Calculated properties

Ra2CaPtO6 (Fm-3m), chlorine at the oxygen position, 1 in 24 by HSE06 (remark: doubtful: the cell isn't fully relaxed) → substitution energy -0.85 eV
Ag2HgGeS3Se (Cm), (010) facet, 11.9 Å film by r2SCAN → valence band maximum below the vacuum level 6.20 eV
BaPt2GeBi (P2_1/m), (100) facet, 4.8 Å film by r²SCAN+SOC → work function φ 2.99 eV
FrLuS2 (P63/mmc), (11-20) surface, 9.9 Å film by HSE06 → valence band maximum below the vacuum level 4.31 eV
ilmenite NiTiO3 (R-3) by DD-PBE0 → calculated largest gap near EF 2.757 eV, calculated energy gap between occupied and unoccupied states 2.757 eV, largest local spin magnetic moment μ_spin 1.627 μ_B; vs lab value: ordered moment = 2.25 μB (powder, for Ni, neutron diffraction)
Cs2In2As2O (C2/m), (010) facet, 6.5 Å film by HSEsol → calculated smallest direct gap 1.495 eV
orthorhombic LaTiO3, (100) facet, 8.4 Å film by r2SCAN → electronic density of states near the Fermi level (within about 0.2 eV) 0.511 states/eV per atom
Y3Zn2Al3 (Cmcm), neutral interstitial yttrium, 48-atom cell by optB86b-vdW → electronic density of states near the Fermi level (within about 0.4 eV) 0.664 states/eV per atom
SrGeF (R-3m) by WC → hole effective mass mh* harmonically averaged over directions 0.801 mₑ
Pt3Au (Pmmm) by r2SCAN → electronic density of states near the Fermi level (within about 0.2 eV) 1.331 states/eV per atom, mean Fermi speed 3.168 10⁵ m/s
Sn2PtS6 (C2/m), bromine at the sulfur position (next to 1 Pt and 2 Sn), 1 in 18 by r²SCAN+D3(BJ) → calculated largest gap near EF 1.266 eV, calculated energy gap between occupied and unoccupied states 0.000 eV
stannite-type Cu2HgGeS4, platinum at the copper position, 1 in 8 by PBEsol → substitution energy 1.47 eV
orthorhombic perovskite BaTiO3, zirconium at the titanium position, 1 in 8 by PBEsol → calculated largest gap near EF 2.261 eV, calculated energy gap between occupied and unoccupied states 2.261 eV; vs lab value: undoped BaTiO3 (perovskite, P4mm): band gap = 3.3 eV (approximate)
TiPtAu (P4/nmm), (100) facet, 10.1 Å film by r²SCAN+rVV10 → electronic density of states near the Fermi level (within about 0.2 eV) 0.705 states/eV per atom
BaYCu2Ge2 (P-3m1), neutral Ge vacancy, 24-atom cell by r2SCAN → electronic density of states near the Fermi level (within about 0.4 eV) 0.390 states/eV per atom
GeSi15 (Pmm2), neutral Si vacancy (site 4 of 11), 32-atom cell, Si-rich by LDA (remark: doubtful: it includes the strain energy of another functional's geometry) → ΔEf 3.27 eV
In6TiGa11Sb18 (P1) by r²SCAN+D3(BJ) → largest local spin magnetic moment μ_spin 0.955 μ_B
Hg2Al3GaSe4 (Cm) by PET-MAD-S 1.6 (machine-learned potential) → VRH shear modulus G 10.28 GPa, aggregate Young's modulus Y (VRH) 26.01 GPa, ω_max(Γ) of the simulation cell 439.3 cm⁻¹, excess enthalpy over a mechanical mixture of C2/m HgGa2Se2 and C2/m HgAl2Se2 -4.925 meV/atom, ν_VRH 0.266, longitudinal wave velocity of the polycrystalline aggregate 2.492 km/s
CaSc2Zr3N6 (P-1), titanium at the zirconium position (site 2 of 2), 1 in 9 by r2SCAN → substitution energy 0.58 eV
InGa3P2As2 (R3m) by PBEsol → calculated energy gap between occupied and unoccupied states 0.156 eV
Ba3Sc4O9 (R-3m) by HSE06 → calculated largest gap near EF 4.966 eV, calculated energy gap between occupied and unoccupied states 4.966 eV
YbHg (Pm-3m), neutral ytterbium on the mercury site, 32-atom cell, Yb-rich by r2SCAN → ΔEf 0.22 eV
Sr2CaV2O7 (Amm2) by r2SCAN → ΔHf -3.02 eV/atom
Ag2Al2S3Te (C2) by PET-OMAD-S (machine-learned potential) → incompressibility 61 GPa
Ta5Mo2, (0001) film, about 13 Å thick ({111} on the underlying cubic axes), with Nb for the outermost Ta by PBEsol → work function φ 3.63 eV
SrPb2SnO (P4/mmm) by optPBE-vdW → elastic Debye temperature θD 199.9 K
RbNbI2Cl4 (P-1) by HSE06 (remark: doubtful: it includes the strain energy of another functional's geometry) → excess enthalpy over a mechanical mixture of R-3 RbNbCl6 and R-3 RbNbI6 6.313 meV/atom
rhombohedral CdSnO3, beryllium at the tin position, 1 in 8 by PBEsol+SOC → net spin magnetic moment per cell 1.998 μ_B, largest local spin magnetic moment μ_spin 0.405 μ_B, maximum absolute local orbital moment 0.002 μ_B
Rb3FeO3 (C2/m), Sn substituting for Fe, 1 in 6 by PBEsol+DMFT → largest persistent d-electron local moment in the paramagnet 4.651 μ_B, largest instantaneous d-shell moment m_inst 4.684 μ_B
bixbyite In2O3, chromium at the indium position (site 1 of 2), 1 in 16 by HSE06 → calculated energy gap between occupied and unoccupied states 2.348 eV, net spin magnetic moment per cell 3 μ_B, largest local spin magnetic moment μ_spin 2.909 μ_B
Sc3Zn2In (P4/mmm), (110) facet, 11.7 Å film by r²SCAN+SOC → electronic density of states near the Fermi level (within about 0.2 eV) 0.871 states/eV per atom
Ni3ZnSi2 (P6/mmm), cobalt at the nickel position, 1 in 18 by PBEsol → substitution energy 0.16 eV